Hf₄GaC₃ (P6₃/mmc) / r2SCAN / lattice parameter a: 3.290 Å / unit-cell edge length c: 24.43 Å / volumetric mass density: 11.89 g/cc / average nearest-neighbor distance ⟨dNN⟩: 2.340 Å
CBrAs (R3m) / HSE06+D3 / lattice parameter a: 6.983 Å / unit-cell edge length c: 7.197 Å / volumetric mass density: 2.735 g/cc / average nearest-neighbor distance ⟨dNN⟩: 1.698 Å / d_min(As–first shell): 1.656 Å / longest As bond length in the first coordination shell: 1.656 Å
kyanite (Al2SiO5) (P-1), -2.4% uniaxial strain along [100] / r2SCAN / lattice parameter a: 5.434 Å / lattice constant b: 7.134 Å / unit-cell edge length c: 7.901 Å / volumetric mass density: 3.728 g/cc / average nearest-neighbor distance ⟨dNN⟩: 1.716 Å / d_min(O–first shell): 1.618 Å; vs experiment: Al2SiO5 (P-1): a = 7.126, b = 7.852, c = 5.572 Å (single crystal, single-crystal X-ray diffraction, on the paper's own axes); unstrained Al2SiO5 (kyanite, P-1): density = 3.68 g/cm³ (single crystal)
GeBiGaTe₄, free-standing 2D crystal / r2SCAN / lattice parameter a: 4.207 Å / average nearest-neighbor distance ⟨dNN⟩: 2.918 Å / out-of-plane distance between the outermost atoms: 10.59 Å
Rh₄Ni₃PtGe₄ (P-43m), P = 6 GPa / r2SCAN / lattice parameter a: 5.560 Å / volumetric mass density: 10.37 g/cc / average nearest-neighbor distance ⟨dNN⟩: 2.393 Å / d_min(Pt–first shell): 2.453 Å / longest Pt bond length in the first coordination shell: 2.453 Å / dilatation ΔV/V: -2.917 %
Zn2Ge2PAs3 (P1), +1% uniaxial strain along [100] / r2SCAN / lattice parameter a: 6.908 Å / lattice constant b: 6.866 Å / unit-cell edge length c: 7.917 Å / volumetric mass density: 5.001 g/cc / average nearest-neighbor distance ⟨dNN⟩: 2.383 Å / d_min(As–first shell): 2.376 Å
Cs2UO2Cl4 (C2/m), +4.5% biaxial strain in the (010) plane / r2SCAN / lattice parameter a: 12.55 Å / lattice constant b: 7.487 Å / unit-cell edge length c: 6.143 Å / volumetric mass density: 3.974 g/cc / average nearest-neighbor distance ⟨dNN⟩: 2.568 Å / longest Cs bond length in the first coordination shell: 3.830 Å; vs experiment: Cs2UO2Cl4 (C2/m): a = 11.829, b = 7.648, c = 5.781 Å (single crystal, 100 K, single-crystal X-ray diffraction, on the paper's own axes)
magnesium hexafluorozirconate (MgZrF₆) (P4/mmm), biaxial ε∥ = +1.6%, (001) plane / HSE06 / lattice parameter a: 4.132 Å / unit-cell edge length c: 8.093 Å / volumetric mass density: 2.759 g/cc / average nearest-neighbor distance ⟨dNN⟩: 2.007 Å / d_min(Mg–first shell): 2.066 Å / longest Mg bond length in the first coordination shell: 2.136 Å